When W2GaC in P63/mmc, #194 (at 1.5 GPa) is calculated with MS-PBEl, the electronic density of states near the Fermi level (within about 0.2 eV) is 0.518 states/eV per atom. When Y2PdCuAl4 in Amm2 is calculated with GGA-PBEsol, the electronic density of states near the Fermi level (within about 0.2 eV) is 0.299 states/eV per atom, the Hill-averaged shear modulus G_H is 59.77 GPa, the VRH Young's modulus is 148.9 GPa, the Poisson's ratio ν_H in the Hill approximation is 0.246, the longitudinal acoustic velocity (polycrystalline average) is 5.828 km/s and the polycrystalline transverse sound velocity is 3.383 km/s. When T′-lanthanum cuprate in I4/mmm, #139 (+2% biaxial strain in the (110) plane) is calculated with r²SCAN, the electronic density of states near the Fermi level (within about 0.2 eV) is 0.108 states/eV per atom, the ΔE vs. the undeformed cell is 10.09 meV atom⁻¹ and the mean in-plane stress σ_∥ (positive = tensile) is 5.470 GPa. When Sc3Pd2Ni in P4/mmm (-3% uniaxial strain along [110], other dimensions held) is calculated with LDA, the electronic density of states near the Fermi level (within about 0.2 eV) is 0.630 states/eV per atom and the σ (uniaxial, tension positive) is -6.218 GPa. When VSi2 in Fddd is calculated with GGA-PBEsol, the electronic density of states near the Fermi level (within about 0.2 eV) is 0.491 states/eV per atom. When orthorhombic copper germanium selenide in Imm2, #44 (-0.5% biaxial strain in the (010) plane) is calculated with r²SCAN+SOC, the electronic density of states near the Fermi level (within about 0.2 eV) is 0.119 states/eV per atom. We ran HSE03 on Sr2ZnSi3 in Cm, #8 (on the lattice of Sr2ZnAl3) (remark: doubtful: a control may not isolate what it is meant to, or may not be quite as described) and found that its electronic density of states near the Fermi level (within about 0.2 eV) is 0.362 states/eV per atom. When PtAu in P63/mmc, #194 is calculated with MS2, the electronic density of states near the Fermi level (within about 0.2 eV) is 0.583 states/eV per atom, the average Fermi velocity is 6.359 10⁵ m/s and the energy per atom referenced to the CuPt-type structure is 18.28 meV atom⁻¹. We ran optB88-vdW on NbMoSSe3 in P3m1 and found that its electronic density of states near the Fermi level (within about 0.2 eV) is 0.479 states/eV per atom. We ran HSE on TiVAs in P4/nmm and found that its electronic density of states near the Fermi level (within about 0.2 eV) is 0.290 states/eV per atom. We ran rev-vdW-DF2 on In2B2AsSb3 in Pmm2, #25 and found that its electronic density of states near the Fermi level (within about 0.2 eV) is 0.168 states/eV per atom. We ran HISS+SOC on BaAuZn2 in R-3m, #166 and found that its electronic density of states near the Fermi level (within about 0.2 eV) is 0.457 states/eV per atom and its average Fermi velocity is 6.469 10⁵ m/s. When YOs2GeAs in I4mm, #107 is calculated with GGA-PBEsol, the electronic density of states near the Fermi level (within about 0.2 eV) is 0.402 states/eV per atom, the Hill-averaged shear modulus G_H is 77.90 GPa, the VRH Young's modulus is 202.5 GPa, the single-crystal elastic constant C11 is 275.9 GPa, the single-crystal elastic constant C12 is 109.3 GPa and the single-crystal elastic constant C13 is 120.9 GPa. We ran HISS on Fe2Pd in Cmmm, #65 and found that its electronic density of states near the Fermi level (within about 0.2 eV) is 0.325 states/eV per atom, its spin polarisation in the vicinity of the Fermi level is -44.74 % and its maximum atom-resolved spin moment is 3.505 μB. We ran OFR2 on platinum (+3% uniaxial strain along [001], other dimensions held) and found that its electronic density of states near the Fermi level (within about 0.2 eV) is 1.866 states/eV per atom, its average Fermi velocity is 4.100 10⁵ m/s, its free-carrier plasma energy averaged over all directions is 8.563 eV, its bare in-plane plasma frequency ω_p,ab is 8.574 eV, its c-axis Drude plasma frequency is 8.543 eV and its mean ρ_0 × λ over crystal directions is 3.641 10⁻¹⁶ Ω m². In experiments on unstrained Pt (Fm-3m), the plasma energy is 6.6 eV (300 K, infrared Drude fit) and the plasma energy is 5.15 eV (Drude fit by eye to infrared optical constants). In experiments on unstrained Pt (fcc, Fm-3m), the plasma energy is 5.15 eV (optical). When ScRhNiHg in F-43m is calculated with GGA-PBEsol, the electronic density of states near the Fermi level (within about 0.2 eV) is 0.615 states/eV per atom, the average Fermi velocity is 3.366 10⁵ m/s, the single-crystal elastic constant C11 is 140.0 GPa, the single-crystal elastic constant C12 is 162.1 GPa and the single-crystal elastic constant C44 is 67.52 GPa.